{"compound": "Pt2Er Laves phase", "method": "RPBE", "ΔHf [eV per atom]": -1.09, "measured": "formation enthalpy -323.3 kJ/mol (powder, direct synthesis calorimetry)"}
{"compound": "beryllonite (BeNaPO4)", "method": "PBE0", "ΔHf [eV per atom]": -2.58}